First-principles data

- tetragonal Bi2O2Se (I4/mmm): HSEsol computed energy band gap 0.99 eV
- MoReS4, sheet: GGA-PBE mean distance to the closest neighbouring atom 2.395 angstrom, vertical distance between the top and bottom atoms 3.270 angstrom, unit-cell parameter a 3.141 angstrom, b 5.563 angstrom, mean bond length between the Mo site and its 6 nearest neighbours 2.427 angstrom
- GaAl3O6 (Cm): GGA-PBE E_f -2.68 eV/atom
- tetragonal Co2PtPdSi2 (P-4m2), uniaxial [001] strain of +4.5%, laterally clamped: revPBE computed energy band gap 0.00 eV
- rhombohedral NaLiTa2O6 (R32), +4.5% [1-100] uniaxial strain: r²SCAN hole effective mass (harmonic mean over directions) 3.261 m₀, strain-induced change in total energy 16.12 meV per atom, σ (uniaxial, tension positive) 9.925 GPa
- orthorhombic Ni3Fe (Pmmn), [100], [001] shear strain component = +4.5%: GGA-PBE average DOS within approximately ±0.2 eV of the Fermi level 0.845 states/eV per atom, spin polarisation in the vicinity of the Fermi level -62.10 %, maximum local spin moment 2.712 Bohr magnetons, strain-induced change in total energy 4.700 meV per atom, τ_shear 3.039 GPa [experiment: unstrained Fe0.25Ni0.75 (Pm-3m): ordered moment 3.1 μB (single crystal, for Fe, 300 K, atomically ordered, neutron scattering)]
- rock-salt CsF (Fm-3m): GGA-PBEsol atomic volume 26.4 Å^3/atom [experiment: volume 27.11 Å³/atom (diffraction)]
- tetragonal Ca2ZrTiO6 (I4/m): rigid-ion Morse (force field) lowest zone-center optical phonon frequency (negative if imaginary) -138.6 cm⁻¹
- trigonal Si3Ge2Sn (P3m1), -1% [1-100] uniaxial strain: GGA-PBE mean transverse strain ε_trans 0.227 %
- monoclinic Mg2SnGeO6 (Cm), -0.8% equibiaxial strain in (100): GGA-PBEsol unit-cell parameter a 12.89 angstrom, b 3.123 angstrom, unit cell dimension c 5.946 angstrom, crystallographic density Dx 4.752 g/cm3, mean distance to the closest neighbouring atom 1.868 angstrom, shortest Ge–X distance (X in the first shell) 1.714 angstrom
- rhombohedral Sr2SiCO6 (R32), +3% equibiaxial strain in (0001): HSE06@PBE computed direct band gap 5.043 eV
- monoclinic YBr3 (C2/m), using the YCl3 cell parameters: PBE+D3(BJ) mean distance to the closest neighbouring atom 2.761 angstrom, mean bond length between the Br site and its 2 nearest neighbours 2.761 angstrom
- rock salt NbC, (111)-plane biaxial strain: -4.5%, cell clamped out of plane: MEAM (force field) strain-induced change in total energy 132.2 meV per atom, mean in-plane normal stress in the tension-positive convention -43.69 GPa
- MgCd (P3m1), +3% biaxial strain in the (0001) plane: WC (remark: doubtful: the k-mesh, or the interpolation on it, may be too coarse) average DOS within approximately ±0.2 eV of the Fermi level 0.413 states/eV per atom
- hexagonal WReS2Se2 (P-6m2), +1.6% equibiaxial strain in (11-20): DFT-LDA average DOS within approximately ±0.2 eV of the Fermi level 0.392 states/eV per atom
- trigonal HfTaSe4 (P-3m1), [11-20], [0001] shear strain component = +3.6%: r2SCAN+rVV10 average DOS within approximately ±0.2 eV of the Fermi level 0.365 states/eV per atom
- WS3 (P21/c): GGA-PBEsol CBM effective mass 0.39 m₀
- orthorhombic CaSrTi2O6 (Pmm2), -0.5% equibiaxial strain in (001): r²SCAN (remark: doubtful) hole effective mass (harmonic mean over directions) 1.271 m₀
- monoclinic InGaO3, (001)-plane biaxial strain: +1.6%, cell clamped out of plane: GGA-PBEsol (remark: doubtful) hole effective mass (harmonic mean over directions) 3.617 m₀
- hexagonal MoRu4 (P-6m2), +1% equibiaxial strain in (0001): PET-OMat-S (machine-learned potential) atomic volume 14.3 Å^3/atom
- AgAlO2 (P63/mmc), +1.5% biaxial strain in the (0001) plane: GGA-PBEsol strain perpendicular to the (0001) plane -0.445 %
- SnSi3C4 (P3m1), +2% biaxial strain in the (0001) plane: vdW-DF-cx strain-induced change in total energy 14.06 meV per atom, mean in-plane normal stress in the tension-positive convention 8.908 GPa
- hexagonal TaPbSe2 (P-6m2), 4 GPa: PET-MAD-S 1.6 (machine-learned potential) atomic volume 23.3 Å^3/atom [experiment: TaPbSe2 (P-6m2) at ambient pressure: volume 23.96 Å³/atom (diffraction)]
- tetragonal CdAlGaS4 (I-4), (110)-plane biaxial strain: -3%, cell clamped out of plane: HSEsol computed energy band gap 3.47 eV